First-principles data

With SevenNet-l3i5 (machine-learned potential), we obtain for B2 CoFe [Pm-3m] (-1% biaxial strain in the (001) plane) a volume of 11.4 Å³ per atom. Experiment gives unstrained CoFe (Pm-3m) a volume of 11.66 Å³/atom (diffraction).

Calculations on Ga₆P₄SbAs [Cm] with GFN1-xTB (tight binding) yield a volume of 23.6 Å³ per atom.

Calculations on rock-salt hafnium mononitride (at 6 GPa) with CHGNet 0.3.0 (machine-learned potential) yield a volume of 11.4 Å³ per atom. In the lab, HfN (Fm-3m) at ambient pressure shows a volume of 11.53 Å³/atom (diffraction).

Calculations on silicon dioxide [P6₂22] with PBE yield a volume of 14.0 Å³ per atom. As measured, it has a volume of 13.23 Å³/atom (diffraction).